Calculated properties

[r²SCAN] Co2Rh3NiAl6 [Immm, #71] (remark: doubtful: it includes the strain energy of another functional's geometry): energy of mixing from Rh5NiAl6 and Co5NiAl6 in the Immm structure = 27.12 meV/atom
[HSE] LaAlTa2O8 [Cm, #8], neutral Vac_O (site 4 of 8), periodic cell with 48 atoms: calculated widest gap near the Fermi level = 3.148 eV, calculated gap between filled and empty levels = 1.271 eV, net spin moment of the cell = 2 μB, largest spin moment on one atom = 0.517 μB
[HISS] RuNiCuAl2 [I4mm, #107], (110)-oriented surface, 4.2-Å-thick slab: density of states within about 0.2 eV of the Fermi level = 0.351 states/eV per atom
[PET-OMAD-S (machine-learned potential)] Si5Ge3C2 [Cm, #8]: shear modulus (Hill average) = 66.18 GPa, Young's modulus (Hill average) = 164.8 GPa, highest zone-centre vibration of the computed cell = 705.1 cm⁻¹, Poisson's ratio (Hill average) = 0.245, Vickers hardness (empirical estimate) = 9.993 GPa, longitudinal speed of sound in a polycrystal = 7.098 km/s
[DFT-LDA] HZn2BO4 [P21], neutral B vacancy, 32-atom cell: calculated widest gap near the Fermi level = 1.796 eV, calculated gap between filled and empty levels = 0.497 eV [lab value: undoped HZn2BO4 (P21): band gap = 5.33 eV (powder, 295 K, diffuse reflectance)]
[PBEsol+DMFT] Hf2ZrS3Se3 [R3, #146], Zr-site vanadium, substitution level 1/4: largest lasting moment of a d shell in the paramagnet = 1.285 μB, largest instantaneous moment of a d shell = 1.966 μB
[r²SCAN] Ti6NO [R-3]: lattice constant a = 5.124 Å, lattice constant c = 14.44 Å
[HSE] LaLuO3 (lanthanum lutetium oxide) [C2/m, #12]: mean distance from Lu to its 7 nearest neighbours = 2.409 Å, mean distance from La to its 7 nearest neighbours = 2.477 Å
[DFT-LDA] NiAlNO [P4/nmm, #129], (101)-oriented surface, 12.5-Å-thick slab: work function = 4.46 eV
[HSEsol] ZrP2O6F2 [P-3m1, #164], ultrathin sheet, 2 layers thick: electron affinity = 3.22 eV
[HSE] Ti5Ge3 [P63/mcm], Au substituting for Ti (15-fold site), 1 in 20: density of states within about 0.4 eV of the Fermi level = 0.427 states/eV per atom
[HSE] Hf3Ti2S10, ultrathin sheet: calculated widest gap near the Fermi level = 1.409 eV, calculated gap between filled and empty levels = 1.409 eV
[GGA-PBEsol] Co4Pd2PtMn2 [C2/m]: formation energy = 0.06 eV per atom
[r²SCAN] BaSrAu4 [P6/mmm]: formation energy = -0.81 eV per atom
[HSE] InSe (indium(II) selenide), (001)-oriented slab, thickness ≈ 9 Å, Al substituted for the outermost In: calculated band gap = 0.00 eV
[r²SCAN] Sr3Ni4Cu4 [I-42m, #121], Ca_Sr, substitution level 1/9 (remark: doubtful: the average over energy may be far from the value at the Fermi level itself, and can even change the other way): density of states within about 0.4 eV of the Fermi level = 0.726 states/eV per atom